[PBE] RuCuAl2 in P4/mmm: formation energy = -0.50 eV per atom
[r²SCAN] YIn3O6 in Pm: volume = 12.6 Å³ per atom
[HSE06@PBE] indium monosulfide in P6_3/mmc, 2D slab, 4 layers: computed smallest direct gap = 1.771 eV [observed: bulk InS (Pnnm): smallest direct gap 2.45 eV (single crystal, 290 K, electroreflectance)]
[HSE06] NbAs2 in C2/m, (100) surface, 16.4 Å film: work function = 4.76 eV
[PBEsol+U] LiCuPO4 in P-1, O-site F (F_O) (site 3 of 8), 1 in 16: net spin moment of the cell = 3 μB, largest spin moment on one atom = 0.619 μB
[PBE] phi-AgIn2 in I4/mcm, (101) surface, 8.9 Å film: mean distance to the nearest neighbour = 2.908 Å, distance between the film's outermost nuclei = 7.505 Å, shortest distance between two atoms = 2.853 Å
[PBE] Al4PAs3 in Pmm2, neutral As on the Al site (As_Al) (next to 4 As), 32-atom cell, from the pure elements: formation energy = 2.25 eV
[PET-OMat-S (machine-learned potential)] Hf2PtNiSn2 in R3m, (11-20) surface, 8.7 Å film: surface energy = 1.72 J/m²
[SevenNet-0+D3(BJ) (machine-learned potential)] Mg3GaAlO6 in R3m, neutral Ga vacancy, 44-atom cell, from the pure elements: formation energy = 8.10 eV
[PBEsol] SnGe2C3 in Imm2, (010) surface, 15.0 Å film, hydrogen-capped: computed band gap = 1.51 eV
[r2SCAN+rVV10] ReSTe in R3m, 2D slab, 1 layer (remark: doubtful): work function = 4.83 eV
[r2SCAN+rVV10] GeSb2SeTe3 in R3m, 2D slab, 1 layer (remark: doubtful: the k-points may have missed a band edge, or a crossing of bands): electron affinity = 4.01 eV